First-principles data

| formula | symmetry | system | measured | method | remark | result |
|---|---|---|---|---|---|---|
| CuAl2-type iron hemiboride | - | - | - | MACE-MPA-0 (machine-learned potential) | without LO-TO splitting | highest Γ-point phonon frequency 519 cm^-1 |
| Mg$_{2}$GaBiO$_{6}$ (magnesium gallium bismuth oxide) | #146 | - | - | PBEsol | - | formation energy per atom -1.90 eV atom⁻¹ |
| molybdenum monophosphide (MoP) | #187 | +3% biaxial strain in the (11-20) plane, other dimensions held | unstrained MoP (P-6m2): band gap 0 eV (a metal, no gap) | HSE06 | - | theoretical band-gap energy 0.00 eV |
| KGeF$_{3}$ | #11 | - | - | PBEsol | - | formation energy per atom -2.47 eV atom⁻¹ |
| MoV5 | Cmmm | - | - | HSE06 | - | mean atomic volume 13.4 Å3/atom |
| PdAuSb$_{2}$ (palladium gold antimonide) | #164 | - | - | SevenNet-l3i5 (machine-learned potential) | - | formation energy per atom -0.25 eV atom⁻¹ |
| stannite Cu$_{2}$CdSiTe$_{4}$ | #121 | - | - | DD-r²SCANH | - | theoretical minimum direct band gap 1.240 eV |
| ordered CrS$_{1.5}$Se$_{0.5}$ | #156 | at 4 GPa | - | LDA+U | - | theoretical band-gap energy 0.00 eV |
| Cd$_{7}$S$_{2}$Te$_{5}$ | #160 | - | - | Stillinger-Weber (force field) | - | compression modulus 47 GPa |
| Zr2PtPdGa2 | P-6m2 | - | - | PBEsol | - | formation energy per atom -0.87 eV atom⁻¹ |
| AlSb$_{3}$Nb$_{4}$O$_{16}$ | #1 | - | - | MACE-MPA-0 (machine-learned potential) | without LO-TO splitting | highest Γ-point phonon frequency 872 cm^-1 |
| Al5As2P3 | R3m | +0.75% biaxial strain in the (0001) plane | - | PBEsol | - | theoretical band-gap energy 1.22 eV |
| ordered LaInTe$_{0.5}$Se$_{1.5}$ | #6 | - | - | PBEsol | - | compression modulus 61 GPa |
| Ca$_{3}$GeF$_{2}$ | #63 | - | - | PBE0 | without LO-TO splitting | highest Γ-point phonon frequency 442 cm^-1 |
| orthorhombic copper germanium selenide | - | - | Cu2GeSe3 (Cc): volume 21.48 Å³/atom (293 K, diffraction) | r²SCAN+SOC | - | mean atomic volume 21.6 Å3/atom |
| InB$_{4}$PSbAs$_{3}$ | #1 | - | - | optB86b-vdW | - | average electron effective mass 0.33 mₑ |
| ordered K$_{0.5}$Rb$_{0.5}$NaCdTe$_{2}$ | #21 | - | - | B1WC | doubtful: it includes the strain energy of another functional's geometry | excess enthalpy over a mechanical mixture of I$\bar{4}$m2 RbNaCdTe$_{2}$ and I$\bar{4}$m2 KNaCdTe$_{2}$ 0.366 meV per atom |
| CsRbHCl | #160 | +0.8% biaxial strain in the (0001) plane | - | HSE06 | - | theoretical band-gap energy 4.22 eV |
| Mn2CuGe | P4/mmm | - | - | HSE06 | doubtful: it relaxed to a cell whose proportions differ from the given one's by over 8% | theoretical band-gap energy 0.00 eV |
| Pt$_{5}$In intermetallic | #189 | -0.8% biaxial strain in the (0001) plane | - | r2SCAN | without LO-TO splitting | highest Γ-point phonon frequency 175 cm^-1 |
| K$_{4}$Br$_{2}$IClF$_{4}$ | #38 | - | - | HSE06 | doubtful: it includes the strain energy of another functional's geometry | formation energy per atom -1.88 eV atom⁻¹ |
| Ta$_{3}$W$_{2}$Rh intermetallic | #123 | - | - | HISS | - | mean atomic volume 16.4 Å3/atom |
| K3Au3P2 | R-3m | - | - | PBEsol | - | formation energy per atom -0.47 eV atom⁻¹ |
| RuRh intermetallic | #187 | - | - | PBEsol | - | compression modulus 324 GPa |
| ordered Cd$_{0.2}$Mg$_{0.2}$Zn$_{0.6}$S$_{0.4}$Te$_{0.6}$ | #8 | - | - | PBEsol | - | theoretical band-gap energy 1.22 eV |
| Nb5Pb | Cmmm | - | - | MACE-MPA-0 (machine-learned potential) | without LO-TO splitting | highest Γ-point phonon frequency 198 cm^-1 |
| NaGaSi (sodium gallium silicide) | #194 | - | - | mBEEF | - | hole effective mass m$_{h}$* harmonically averaged over directions 0.207 mₑ |
| ordered HgSe$_{0.25}$Te$_{0.75}$ | #156 | - | - | r²SCAN+D3(BJ) | - | formation energy per atom -0.17 eV atom⁻¹ |
| Rn | #194 | at 3 GPa | - | r²SCAN+D3(BJ) | - | lowest zone-centre optic mode frequency (negative when imaginary) 30.51 cm^-1 |
| Ga2AlBSb4 | P-42m | - | - | evGW@r²SCAN | - | theoretical band-gap energy 0.55 eV |
| Ni$_{7}$Al intermetallic | #139 | -0.75% biaxial strain in the (100) plane | - | MS-B86bl | - | magnetic moment per atom 0.43 μB per atom |
| CsLuS$_{2}$ (cesium lutetium sulfide) | #166 | - | - | PBEsol | without LO-TO splitting | highest Γ-point phonon frequency 279 cm^-1 |